tetragonal AgNaTe2Se4 (space group I-42m); r2SCAN+rVV10; average volume per atom 28 Å³ per atom
tetragonal Zn2SrBa3 (space group P4/mmm); r2SCAN; average volume per atom 43 Å³ per atom
Zr6NiIr5 (space group Immm); r2SCAN; average volume per atom 18 Å³ per atom
orthorhombic Ir5Rh4 (space group Immm); r2SCAN; average volume per atom 14 Å³ per atom
trigonal ReNa3O5 (space group P3_121); r2SCAN; average volume per atom 13 Å³ per atom; vs experimental value: ReNa3O5 (P31): volume 13.39 Å³/atom (diffraction)
tetragonal AlNi6Nb (space group P4/mmm); r2SCAN; average volume per atom 11 Å³ per atom
Ca3In3SnBi2 (space group P-62m); r2SCAN+rVV10; average volume per atom 30 Å³ per atom
hexagonal SrBi2O7B2 (space group P6_3/m); r2SCAN+rVV10; average volume per atom 13 Å³ per atom
tetragonal NpInFeO6 (space group P4_2nm); r2SCAN+U; average volume per atom 13 Å³ per atom
C16H12F3N3O3S (space group P-1); r2SCAN+rVV10; average volume per atom 10 Å³ per atom
tetragonal ZnAgTe2 (space group I-42d); r2SCAN+rVV10; average volume per atom 29 Å³ per atom
monoclinic Ba6P2ON (space group C2/m); r2SCAN+rVV10; average volume per atom 29 Å³ per atom
orthorhombic Rh6NiFe5 (space group Cmmm); r2SCAN; average volume per atom 13 Å³ per atom
monoclinic NbSeCl3 (space group P2/c); r2SCAN+rVV10; average volume per atom 25 Å³ per atom; vs experimental value: volume 25.03 Å³/atom (293 K, diffraction)
orthorhombic Li2VO6P (space group Pna2_1); r2SCAN; average volume per atom 10 Å³ per atom
tetragonal SnMgSrCl6 (space group P4_2nm); r2SCAN+rVV10; average volume per atom 28 Å³ per atom
orthorhombic InAt (space group Cmcm); r2SCAN+rVV10; average volume per atom 38 Å³ per atom
cubic InPd4Se8 (space group F-43m); r2SCAN; average volume per atom 24 Å³ per atom
triclinic InMnTl2O6 (space group P1); r2SCAN; average volume per atom 13 Å³ per atom
triclinic Fe2Li6O7 (space group P-1); r2SCAN+U; average volume per atom 9 Å³ per atom
orthorhombic ScLa3Sb2 (space group Immm); r2SCAN+rVV10; average volume per atom 31 Å³ per atom
monoclinic UKBS4 (space group P2_1/m); r2SCAN; average volume per atom 23 Å³ per atom
cubic RhFeTiGe (space group F-43m); r2SCAN; average volume per atom 13 Å³ per atom
orthorhombic MnNaKH9 (space group Pnma); r2SCAN; average volume per atom 9 Å³ per atom